Simulation summary

rock-salt HfN [Fm-3m] by r²SCAN → electron-phonon coupling constant λ 0.964, electrons' mean free path at 300 K 4.326 nm
Al, under 10 GPa pressure by r²SCAN → electron-phonon coupling constant λ 0.272, electrons' mean free path at 300 K 41.40 nm [expt.: Al (Fm-3m) at ambient pressure: electron–phonon coupling constant 0.38 (by McMillan's formula)]
Be [P6_3/mmc], (10-10) in-plane biaxial strain of +1.5% by PBEsol → electron-phonon coupling constant λ 0.173, electrons' mean free path at 300 K 56.82 nm [expt.: unstrained Be (P63/mmc): electron–phonon coupling constant 0.24 (crystalline state)]
face-centered cubic Zr by PBEsol → electron-phonon coupling constant λ 1.284, electrons' mean free path at 300 K 1.962 nm [expt.: Zr (hcp, P63/mmc): electron–phonon coupling constant 0.41 (by McMillan's formula, Coulomb pseudopotential taken as 0.13)]
ε-NTa [P-62m], under +1.5% shear between [11-20] and [1-100] by PBEsol → electron-phonon coupling constant λ 0.114, electrons' mean free path at 300 K 33.34 nm
C15 Laves phase TaV2, under 4 GPa pressure by PBEsol → electron-phonon coupling constant λ 0.834, electrons' mean free path at 300 K 1.693 nm
fcc Hf by PBEsol → electron-phonon coupling constant λ 1.095, electrons' mean free path at 300 K 2.366 nm [expt.: Hf (P63/mmc): electron–phonon coupling constant 0.34 (empirical, from tunnelling, Tc and specific heat)]
rocksalt CTa [Fm-3m] by PBEsol → electron-phonon coupling constant λ 0.764, electrons' mean free path at 300 K 4.734 nm [expt.: electron–phonon coupling constant 0.65 (rock salt, powder, by McMillan's formula, specific heat and Tc with McMillan formula)]
B2 HfRu [Pm-3m] by r²SCAN → electron-phonon coupling constant λ 0.105, electrons' mean free path at 300 K 51.97 nm
B2 AlCo, under 15 GPa pressure by PBEsol → electron-phonon coupling constant λ 0.057, electrons' mean free path at 300 K 76.08 nm
Mo by PBEsol → electron-phonon coupling constant λ 0.431, electrons' mean free path at 300 K 12.68 nm [expt.: electron–phonon coupling constant 0.41 (bcc)]
B2 MgRh by r²SCAN → electron-phonon coupling constant λ 0.193, electrons' mean free path at 300 K 18.01 nm
AlB2-type B2Sc, under +2.25% shear between [11-20] and [1-100] by PBEsol → electron-phonon coupling constant λ 0.305, electrons' mean free path at 300 K 13.73 nm
3R-CaSi2 [R-3m], -1.2% uniaxial deformation along [1-100] by PBEsol → electron-phonon coupling constant λ 0.154, electrons' mean free path at 300 K 13.66 nm
Mo2Zr Laves phase, under 5 GPa pressure by r²SCAN → electron-phonon coupling constant λ 0.292, electrons' mean free path at 300 K 10.09 nm
rocksalt LaSe [Fm-3m] by r²SCAN → electron-phonon coupling constant λ 0.457, electrons' mean free path at 300 K 5.481 nm [expt.: electron–phonon coupling constant 0.42 (by McMillan's formula, quoted in Table S2 with specific-heat data)]